Benchmark for ε-Ti2N (P42/mnm)

### Volume
| source | value | notes |
|---|---|---|
| r2SCAN+SOC | 12.27 Å³/atom | calculated |
| r²SCAN | 12.27 Å³/atom | calculated |
| optB88-vdW | 12.36 Å³/atom | calculated |
| SCAN | 12.3 Å³/atom | calculated |
| MS0 | 12.35 Å³/atom | calculated |
| GGA-PBE | 12.42 Å³/atom | calculated |
| PET-OMAD-S (machine-learned potential) | 12.02 Å³/atom | calculated |
| TM | 12.3 Å³/atom | calculated |
| r2SCAN+rVV10 | 12.2 Å³/atom | calculated |
| GGA-PBEsol | 12.03 Å³/atom | calculated |
| WC | 12.17 Å³/atom | calculated |
| DFT-LDA | 11.77 Å³/atom | calculated |
| PET-OMat-S (machine-learned potential) | 12.44 Å³/atom | calculated |
| HSE | 12.07 Å³/atom | calculated |
| lab | 12.37 Å³/atom | diffraction |

### Density
| source | value | notes |
|---|---|---|
| r²SCAN | 4.95 g/cm³ | calculated |
| GGA-PBEsol | 5.048 g/cm³ | calculated |
| GGA-PBE | 4.895 g/cm³ | calculated |
| r2SCAN+rVV10 | 4.98 g/cm³ | calculated |
| lab | 4.91 g/cm³ | X-ray density |
| lab | 4.913 g/cm³ | X-ray density |

### Lattice constant a
| source | value | notes |
|---|---|---|
| r²SCAN | 4.936 Å | calculated |
| GGA-PBEsol | 4.904 Å | calculated |
| GGA-PBE | 4.954 Å | calculated |
| lab | 4.945 Å | database |
| lab | 4.945 Å | rutile |
| lab | 4.946 Å | β, TiO2 type |
| lab | 4.94 Å | ε, tetragonal |

### Lattice constant c
| source | value | notes |
|---|---|---|
| GGA-PBE | 3.034 Å | calculated |
| GGA-PBEsol | 3.003 Å | calculated |
| r²SCAN | 3.023 Å | calculated |
| lab | 3.034 Å | rutile |
| lab | 3.034 Å | database |

### Formation energy
| source | value | notes |
|---|---|---|
| DFT-LDA | -1.649 eV/atom | calculated |
| GGA-PBEsol | -1.487 eV/atom | calculated |
| PET-MAD-S 1.6 (machine-learned potential) | -1.496 eV/atom | calculated |
| rVV10 | -1.33 eV/atom | calculated |
| AM05 | -1.42 eV/atom | calculated |
| the RPA on formation and cohesion (on PBE's orbitals) | -1.31 eV/atom | calculated |
| r²SCAN | -1.458 eV/atom | calculated |
| r2SCAN+rVV10 | -1.508 eV/atom | calculated |
| SCAN | -1.506 eV/atom | calculated |
| mBEEF | -1.382 eV/atom | calculated |
| GGA-PBE | -1.332 eV/atom | calculated |
| SevenNet-0 (machine-learned potential) | -1.405 eV/atom | calculated |
| HSE | -1.429 eV/atom | calculated |
| PET-OMAD-S (machine-learned potential) | -1.495 eV/atom | calculated |
| lab | -397.4 kJ/mol, or -1.373 eV/atom | formation enthalpy, handbook value quoted as experimental |